1. Y5Ga (P4/mmm): SevenNet-0 (machine-learned potential) shear modulus (Hill average) 6.38 GPa, Young's modulus (Hill average) 18.28 GPa, elastic constant C11 55.28 GPa, elastic constant C12 46.96 GPa, elastic constant C13 38.52 GPa, elastic constant C33 47.22 GPa
2. Cu2Ag3 (C2/m): MACE-MPA-0 (machine-learned potential) shear modulus (Hill average) 21.69 GPa, Young's modulus (Hill average) 60.54 GPa, Poisson's ratio (Hill average) 0.395, longitudinal speed of sound in a polycrystal 3.630 km/s, transverse speed of sound in a polycrystal 1.510 km/s, elastic Debye temperature 203.0 K
3. Ge3Ga3Sb3Se2S (P31m): SevenNet-0+D3(BJ) (machine-learned potential) shear modulus (Hill average) 15.11 GPa, Young's modulus (Hill average) 40.94 GPa, highest zone-centre vibration of the computed cell 275.3 cm⁻¹, energy of mixing from GeGaSbSe and GeGaSbS in the P3m1 structure -0.556 meV/atom, Poisson's ratio (Hill average) 0.355
4. CaGaP (P4/nmm, tetragonal): SevenNet-l3i5 (machine-learned potential) shear modulus (Hill average) 22.41 GPa, Young's modulus (Hill average) 56.62 GPa, elastic constant C11 72.14 GPa, elastic constant C12 39.68 GPa, elastic constant C13 8.11 GPa, elastic constant C33 102.6 GPa
5. PdPt3Ni4Ge2Si2 (I4mm): MACE-MPA-0 (machine-learned potential) shear modulus (Hill average) 35.59 GPa, Young's modulus (Hill average) 100.1 GPa, highest zone-centre vibration of the computed cell 405.2 cm⁻¹, energy of mixing from Pt2Ni2GeSi and Pd2Ni2GeSi in the P4mm structure -3.748 meV/atom, Poisson's ratio (Hill average) 0.406, longitudinal speed of sound in a polycrystal 4.396 km/s
6. AlB$_2$InSb$_4$ (Pmm2, orthorhombic): PET-MAD-S 1.6 (machine-learned potential) shear modulus (Hill average) 37.01 GPa, Young's modulus (Hill average) 93.48 GPa, highest zone-centre vibration of the computed cell 523.8 cm⁻¹, Poisson's ratio (Hill average) 0.263, Vickers hardness (empirical estimate) 5.588 GPa, longitudinal speed of sound in a polycrystal 4.568 km/s
7. Cu$_2$NiSr (R3m, rhombohedral): PET-OMat-S (machine-learned potential) shear modulus (Hill average) 26.36 GPa, Young's modulus (Hill average) 68.93 GPa, elastic constant C11 140.6 GPa, elastic constant C12 57.37 GPa, elastic constant C13 21.20 GPa, elastic constant C33 86.00 GPa
8. Ge$_2$I$_6$Mg (C2/m, monoclinic): rVV10 shear modulus (Hill average) 9.57 GPa, Young's modulus (Hill average) 24.63 GPa, Poisson's ratio (Hill average) 0.288
9. La$_4$S$_2$Se$_3$Te (Pm, monoclinic): rVV10 shear modulus (Hill average) 11.16 GPa, Young's modulus (Hill average) 29.67 GPa, highest zone-centre vibration of the computed cell 213.7 cm⁻¹, energy of mixing from La2Te2S and La2Se2S in the R-3m structure 2.615 meV/atom, Poisson's ratio (Hill average) 0.330
10. chalcopyrite As$_2$BeSn: PET-OMAD-S (machine-learned potential) shear modulus (Hill average) 36.28 GPa, Young's modulus (Hill average) 91.38 GPa, elastic constant C11 96.23 GPa, elastic constant C12 47.18 GPa, elastic constant C13 46.62 GPa, elastic constant C33 96.63 GPa
11. Sr2Sn3O8 (C2/m): B3LYP shear modulus (Hill average) 46.44 GPa, Young's modulus (Hill average) 121.8 GPa, highest zone-centre vibration of the computed cell 609.8 cm⁻¹, Poisson's ratio (Hill average) 0.311, longitudinal speed of sound in a polycrystal 5.556 km/s, transverse speed of sound in a polycrystal 2.907 km/s
12. AuLaSi$_2$ (R-3m, rhombohedral): PET-OMAD-S (machine-learned potential) (remark: doubtful: it relaxed to a cell whose proportions differ from the given one's by over 8%) shear modulus (Hill average) 25.12 GPa, Young's modulus (Hill average) 68.05 GPa, elastic constant C11 121.8 GPa, elastic constant C12 76.91 GPa, elastic constant C13 35.04 GPa, elastic constant C33 162.5 GPa
13. GeMoSiTi (Pmm2, orthorhombic): PET-OMAD-S (machine-learned potential) shear modulus (Hill average) 62.01 GPa, Young's modulus (Hill average) 162.6 GPa, Poisson's ratio (Hill average) 0.311, longitudinal speed of sound in a polycrystal 5.814 km/s, transverse speed of sound in a polycrystal 3.043 km/s, elastic Debye temperature 409.5 K
14. B1 cesium bromide: PET-OMAD-S (machine-learned potential) shear modulus (Hill average) 5.51 GPa, Young's modulus (Hill average) 14.35 GPa, elastic constant C11 28.59 GPa, elastic constant C12 3.80 GPa, elastic constant C44 2.98 GPa, highest zone-centre vibration of the computed cell 73.06 cm⁻¹; vs measured: CsBr (CsCl structure, Pm-3m): shear modulus 8.85 GPa (polycrystal, 298 K, Voigt-Reuss-Hill average of single-crystal constants, from single-crystal elastic constants); CsBr (Pm-3m): Young's modulus 22.2 GPa (polycrystal, 300 K, Hill average computed from single-crystal elastic constants)
15. GaInO$_8$P$_2$ (C2, monoclinic): PBEsol shear modulus (Hill average) 15.98 GPa, Young's modulus (Hill average) 34.64 GPa, Poisson's ratio (Hill average) 0.084, longitudinal speed of sound in a polycrystal 3.190 km/s, transverse speed of sound in a polycrystal 2.150 km/s
16. CHf$_2$N$_3$Ti$_4$ (C2, monoclinic): PET-OMat-S (machine-learned potential) shear modulus (Hill average) 115.2 GPa, Young's modulus (Hill average) 287.7 GPa, highest zone-centre vibration of the computed cell 642.7 cm⁻¹, energy of mixing from HfTi2N2 and HfTi2C2 in the Immm structure -21.96 meV/atom, Poisson's ratio (Hill average) 0.249, longitudinal speed of sound in a polycrystal 6.602 km/s
17. silver lanthanum tungstate (I-4, tetragonal): PBEsol shear modulus (Hill average) 21.46 GPa, Young's modulus (Hill average) 59.13 GPa, elastic constant C11 123.9 GPa, elastic constant C12 73.96 GPa, elastic constant C13 56.17 GPa, elastic constant C33 111.1 GPa
18. Ca$_2$Cl$_6$InK (R3, rhombohedral): PBEsol shear modulus (Hill average) 9.26 GPa, Young's modulus (Hill average) 24.70 GPa, elastic constant C11 42.26 GPa, elastic constant C12 25.16 GPa, elastic constant C13 18.55 GPa
19. MgPb$_3$S$_4$ (R-3m, rhombohedral): PBEsol shear modulus (Hill average) 31.84 GPa, Young's modulus (Hill average) 81.86 GPa, elastic constant C11 97.84 GPa, elastic constant C12 41.27 GPa, elastic constant C13 48.95 GPa
20. MgPb$_3$PtTe$_5$ (R3m, rhombohedral): PET-OMat-S (machine-learned potential) shear modulus (Hill average) 14.76 GPa, Young's modulus (Hill average) 40.01 GPa, elastic constant C11 63.15 GPa, elastic constant C12 36.84 GPa, elastic constant C13 39.73 GPa, elastic constant C33 56.03 GPa
21. Cd2Be4S5Se (R3m): PET-OMAD-S (machine-learned potential) shear modulus (Hill average) 35.88 GPa, Young's modulus (Hill average) 92.66 GPa, elastic constant C11 114.3 GPa, elastic constant C12 45.78 GPa, elastic constant C13 45.14 GPa, elastic constant C33 177.6 GPa
22. NbO$_7$Sc$_2$V (Cm, monoclinic): PBEsol shear modulus (Hill average) 44.48 GPa, Young's modulus (Hill average) 119.5 GPa, highest zone-centre vibration of the computed cell 816.5 cm⁻¹, largest spin moment on one atom 1.263 μB, Poisson's ratio (Hill average) 0.344, longitudinal speed of sound in a polycrystal 6.885 km/s
23. fluorite-type strontium fluoride, fluorite (C1) input geometry: r2SCAN shear modulus (Hill average) 35.31 GPa, Young's modulus (Hill average) 91.63 GPa, elastic constant C11 127.7 GPa, elastic constant C12 49.13 GPa, elastic constant C44 32.88 GPa, Poisson's ratio (Hill average) 0.297; vs measured: shear modulus 34.6 GPa (300 K, Hill average of single-crystal elastic constants), Young's modulus 89.8 GPa (260 K, Hill average of single-crystal elastic constants), C11 123.5 GPa (fluorite, single crystal, 300 K, ultrasonic), C12 43.1 GPa (CaF2 type, single crystal, 298 K), C44 31.7 GPa, Poisson's ratio 0.29 (cubic, polycrystal, 293 K)
24. AgIr$_2$Zn$_4$ (Cmmm, orthorhombic): SevenNet-l3i5 (machine-learned potential) shear modulus (Hill average) 39.32 GPa, Young's modulus (Hill average) 107.9 GPa, Poisson's ratio (Hill average) 0.372, longitudinal speed of sound in a polycrystal 4.156 km/s, transverse speed of sound in a polycrystal 1.873 km/s, elastic Debye temperature 249.8 K